According to PBE0, NbBr4 (C2/m) (+4.5% biaxial strain in the (100) plane) has a calculated smallest direct gap of 2.433 eV.
According to GFN1-xTB (tight binding), tetragonal WSe3 (P4/ncc, #130) (-1.5% (001) biaxial strain) (remark: doubtful: it relaxed to a cell whose proportions differ from the given one's by over 8%) has a calculated smallest direct gap of 0.468 eV.
At the LDA level, rhombohedral AlGaN2 (R-3m, #166) shows a calculated smallest direct gap of 2.822 eV.
According to optB88-vdW, rhombohedral AlYO3 (R-3c, #167) (initialized in the R3c phase) has a calculated smallest direct gap of 5.135 eV.
According to PBEsol, rhombohedral AgHV2O6 (R3, #146) has a calculated smallest direct gap of 1.079 eV.
In the lab, unstrained HgTe (F-43m) shows a band gap of 0.0 eV (300 K). At the HSE06 level, cinnabar-type HgTe (+0.5% (0001) biaxial strain) shows a calculated smallest direct gap of 1.323 eV.
At the HSE06@PBE level, Al2TaNbN4O2 (P1) (+2% biaxial strain in the (001) plane, other dimensions held) shows a calculated smallest direct gap of 4.231 eV.
As measured, ZrO2 (monoclinic, P21/c) has a smallest direct gap of 5.3 eV (electron energy loss spectroscopy). At the HSE03 level, fluorite ZrO2 shows a calculated smallest direct gap of 5.202 eV.